kesterite Cu2ZnSnSe4 (I-4), Cd substituting for Cu (site 1 of 2), under +2.4% of biaxial strain in the (001) plane, 1 in 8 by DFT (LDA) -> calculated largest spacing between adjacent energy levels near the Fermi level 0.442 eV, calculated electronic gap between occupied and empty levels 0.000 eV [experiment: undoped Cu2ZnSnSe4 (tetragonal (kesterite or stannite), I-4): band gap 0.95 eV (300 K, spectroscopic ellipsometry)]
monoclinic ordered CdS0.625Se0.375 (Pm, No. 6), Bi at the Cd position (Bi_Cd) (site 8 of 8), 1/16 substitution by DFT (LDA) -> calculated largest spacing between adjacent energy levels near the Fermi level 0.845 eV, calculated electronic gap between occupied and empty levels 0.000 eV
monoclinic In2GaAlN4 (P2_1, No. 4) by DFT (PBEsol) -> calculated largest spacing between adjacent energy levels near the Fermi level 0.780 eV, calculated electronic gap between occupied and empty levels 0.780 eV
hexagonal In2GaAlO6 (P-6m2, No. 187) by DFT (r2SCAN) -> calculated largest spacing between adjacent energy levels near the Fermi level 2.470 eV, calculated electronic gap between occupied and empty levels 2.470 eV
trigonal La2O3 (P-3m1, No. 164), F at the O position (F_O) (6-fold site), doped at 1 in 18, biaxially strained by -1% in the (0001) plane by DFT (PBEsol) -> calculated largest spacing between adjacent energy levels near the Fermi level 3.549 eV, calculated electronic gap between occupied and empty levels 0.000 eV [experiment: undoped La2O3 (P-3m1): band gap 6.0 eV (approximate)]
rutile GeO2, neutral interstitial H (H_i), supercell of 24 atoms by DFT (PBE) -> calculated largest spacing between adjacent energy levels near the Fermi level 1.750 eV, calculated electronic gap between occupied and empty levels 0.000 eV [experiment: undoped GeO2 (rutile, P42/mnm): band gap 4.68 eV (10 K, optical absorption)]
CuBS2 (I-42d), I substituting for S, 1 in 16 by PBE+D3 -> calculated largest spacing between adjacent energy levels near the Fermi level 0.979 eV, calculated electronic gap between occupied and empty levels 0.281 eV [experiment: undoped CuBS2 (I-42d): band gap 3.61 eV (powder, UV-Vis diffuse reflectance)]
Li2ZnOSe (P4/mmm), neutral Se-on-Zn antisite, 40-atom cell by hybrid DFT (HSE06) (remark: doubtful: the step to a band edge, which was taken from another method's bands, may not hold here) -> calculated largest spacing between adjacent energy levels near the Fermi level 0.662 eV, calculated electronic gap between occupied and empty levels 0.662 eV
CdZn5S6 (P3m1), neutral S vacancy (site 5 of 6), 36-atom cell by HSE06@PBE -> calculated largest spacing between adjacent energy levels near the Fermi level 2.640 eV, calculated electronic gap between occupied and empty levels 2.640 eV
PtS2, neutral vacant S site (Va_S) in a sheet, +2% in-plane biaxial strain, 36-atom supercell by hybrid DFT (HSE06) -> calculated largest spacing between adjacent energy levels near the Fermi level 1.198 eV, calculated electronic gap between occupied and empty levels 1.198 eV
monoclinic BiSb3Se3Te3 (Cm, No. 8), neutral Te self-interstitial (Te_i), supercell of 30 atoms by hybrid DFT (HSE06) -> calculated largest spacing between adjacent energy levels near the Fermi level 0.331 eV, calculated electronic gap between occupied and empty levels 0.331 eV
zinc-blende CdSe, Cu at the Cd position (Cu_Cd), 1/16 substitution by DFT (PBE) (remark: doubtful: the moment doesn't fit the electron count, so bands are partly filled on this k-mesh) -> calculated largest spacing between adjacent energy levels near the Fermi level 0.593 eV, calculated electronic gap between occupied and empty levels 0.000 eV [experiment: undoped CdSe (sphalerite, F-43m): band gap 1.7 eV (300 K, direct)]